Calculated properties

We ran mBEEF on Cu6MgAl [Fm-3m] (on the lattice of Pt6MgAl) and found that its DOS near E_F (about ±0.2 eV) is 0.322 states/eV per atom. We ran MACE-MPA-0 (machine-learned potential) on SrSiN2 [Cmce] and found that its volume per atom is 14.1 Å^3/atom. When SrSiN2 (P21/c) is measured, the volume is 13.81 Å³/atom (diffraction). We ran rev-vdW-DF2 on P2O3 (diphosphorus trioxide) [R3m] and found that its lowest zone-centre optic mode frequency (negative when imaginary) is -25.16 cm⁻¹. When NiTe2 (nickel ditelluride) [Pa-3] is calculated with hybrid DFT (HSE06) (remark: doubtful: it includes the strain energy of another functional's geometry), the E_f is -0.20 eV/atom. When NiTe2 (P-3m1) is measured, the formation enthalpy is -21 kcal/mol (298 K). When LaTiAlGe2 [I-4m2] is calculated with PET-OMat-S (machine-learned potential), the volume per atom is 20.4 Å^3/atom. When ZrP2 (zirconium diphosphide) [P6/mmm] (keeping the ZrGa2 lattice) is calculated with hybrid DFT (HSE06), the DOS near E_F (about ±0.2 eV) is 0.460 states/eV per atom and the average Fermi velocity is 8.691 10⁵ m/s. We ran DFT-LDA on AgCuIn2Te4 [I-42m] and found that its elastic constant C44 is 24.84 GPa, its isotropic Poisson ratio (VRH) is 0.354, its v_L (polycrystal) is 3.572 km/s, its shear sound speed (polycrystalline) is 1.699 km/s and its θ_D^el is 182.1 K. We ran r2SCAN+rVV10+SOC on Zr2GeAsTe2 [P-4m2] and found that its DOS near E_F (about ±0.2 eV) is 0.301 states/eV per atom.